Calculated properties

At the DFT (r2SCAN) level, Be3B7N7Te3 (space group P-1) shows a volume of 13.9 Å³/atom.
At the DFT (r2SCAN) level, a Ti2Ir2SnTe(112) slab (space group P-4m2) (remark: on (112), C next to Sn and Ti, H to Ir and Ti) shows an energy of CH4's fragments side by side in r2SCAN of -0.83 eV.
At the r2SCAN+rVV10 level, the (010) surface of MgZnSe2 (space group Pmn21) shows a surface energy of 0.54 J/m2.
At the r2SCAN+rVV10 level, a BeZrTe(010) slab (space group Cmcm) shows a surface energy of 0.22 J/m2.
According to DFT (r2SCAN), Ba4Zn3Ge20 (space group Pm-3n) has a volume of 23.1 Å³/atom.
According to DFT (r2SCAN), CaAs2O6 (space group P-31m) has a formation energy of -1.94 eV/atom.
In the lab, RbCdCl3 (Pnma) shows a formation enthalpy of -856.3 kJ/mol (by solution calorimetry). At the r2SCAN+rVV10 level, rubidium cadmium chloride (space group Pnma) shows a formation energy of -1.81 eV/atom.
At the the study of doping limits (r2SCAN, against HSE06's band edges) level, In2AlP3 (space group Cmc21) shows a p-type doping limit above the valence-band top of -0.40 eV, a n-type doping limit below the conduction-band bottom of -0.27 eV and a higher doping limit of -0.27 eV.
At the DFT (r2SCAN) level, a BeGaAlSiN4(230) slab (space group Pc) (remark: may be polar) shows a surface energy of 2.19 J/m2.
At the DFT (r2SCAN) level, a HfCuSi(101) slab (space group Pnma) shows a surface energy of 2.10 J/m2.
According to hybrid DFT (HSE06), BaCaAu4O8 (space group I-4) has a calculated band gap of 3.20 eV.
According to r2SCAN+U, Pb4BiFeTi4O15 (space group Cmm2) has a density of 7.58 g/cm³ and an energy above competing phases of 6 meV/atom.
At the DFT (r2SCAN) level, NiIr2 (space group Immm) shows a density of 18.81 g/cm³, an energy above competing phases of 7 meV/atom, a cohesive energy of 6.31 eV/atom and a states at Fermi level of 1.02 per eV per atom.
According to r2SCAN+rVV10, Ca2LaCu4 (space group R-3m) has a bulk modulus of 40 GPa.
At the DFT (r2SCAN) level, Ti4N3 (space group I4132) shows a shear modulus of 127 GPa and a Young's modulus of 322 GPa.
According to DFT (r2SCAN), a BaCuGe(001) slab (space group Pnma) has a surface energy of 0.71 J/m2.
At the r2SCAN, with the LDA for the positron level, Nb6V2O7 (space group Fm-3m) shows a positron lifetime in the perfect crystal of 110 ps.
At the hybrid DFT (HSE06) level, Al2GeS (space group I-42d) shows a volume of 21.9 Å³/atom.
According to a learned potential, on slabs that it relaxed and DFT didn't, TiTa8N (space group P4/nmm) has a mean surface energy of the equilibrium shape, from slabs that a learned potential relaxed and DFT didn't of 2.57 J/m², a share of the equilibrium shape on its main form of face, from slabs that a learned potential relaxed and DFT didn't of 27 %, a flatness of the equilibrium shape, from slabs that a learned potential relaxed and DFT didn't of 1.21, an elongation of the equilibrium shape, from slabs that a learned potential relaxed and DFT didn't of 1 and a sphericity of the equilibrium shape, from slabs that a learned potential relaxed and DFT didn't of 0.93.
At the DFT (r2SCAN) level, a H interstitial defect (H_i) in Th10Pt8Sn5 (space group Fmm2) shows a binding energy of one added H atom of 0.96 eV, a volume that one added H atom takes up of 3.8 Å³ and a change of the cell's net moment with one H atom added of -1.11 μB.
At the DFT (PBEsol) level, Cu4O3(O2) (space group P-4m2) shows a density of 5.66 g/cm³, an energy above competing phases of 100 meV/atom and a states at Fermi level of 0.41 per eV per atom.
At the r2SCANh level, LiZn5Ta5O17(SO4) (space group Cc) shows a calculated least direct gap of 4.89 eV, a density of 6.44 g/cm³ and an energy above competing phases of 99 meV/atom.
At the DFT (r2SCAN) level, AgInSi2As4 (space group I-4) shows a calculated band gap of 0.52 eV.
At the r2SCANh level, PdSn5Ge12O36 (space group C2) shows a magnetic moment of 0.00 μB/atom.